Calculated properties

compound & space group & system & theory & remark & volume per atom [Å3/atom] & observed \\
\hline
rhombohedral Li2NbOsO6 & R3 & - & LDA & - & 10.0 & - \\
tetragonal FeSe & P4/nmm & -1.5% (001) biaxial strain & rev-vdW-DF2 & doubtful & 17.9 & unstrained FeSe (P4/nmm): volume = 19.68 Å³/atom (293 K, diffraction) \\
monoclinic Cr4ZrVC4 & C2/m & - & PBE & - & 10.5 & - \\
CuGaCl4 & P2/m & - & PET-OMAD-S+D3(BJ) (machine-learned potential) & - & 19.5 & CuGaCl4 (P-42c): volume = 24.90 Å³/atom (288 K, diffraction) \\
fcc Co & - & +0.75% axial strain in the [111] direction & MACE-MPA-0 (machine-learned potential) & - & 10.9 & unstrained Co (Fm-3m): volume = 11.13 Å³/atom (291 K, diffraction) \\
monoclinic Ga2NAs & Cm & - & PBEsol & - & 16.4 & - \\
rhombohedral Pb5S2Se3 & R-3m & - & PBEsol & - & 27.8 & - \\
monoclinic HfNbO4 & Pc & - & SevenNet-l3i5 (machine-learned potential) & - & 11.6 & - \\
tetragonal BaAl2SnO6 & P4/mmm & P = 1.5 GPa & AM05 & - & 10.8 & - \\
cubic Si3N4 & - & +0.8% (110) biaxial strain & GFN1-xTB (tight binding) & - & 9.1 & unstrained Si3N4 (P63/m): volume = 10.39 Å³/atom (150 K, diffraction) \\
B2 AgF & - & -1% (001) biaxial strain & PBE & - & 13.9 & unstrained AgF (Fm-3m): volume = 14.89 Å³/atom (diffraction) \\
CdZnO2 & P3m1 & at 20 GPa & AM05 & - & 12.3 & - \\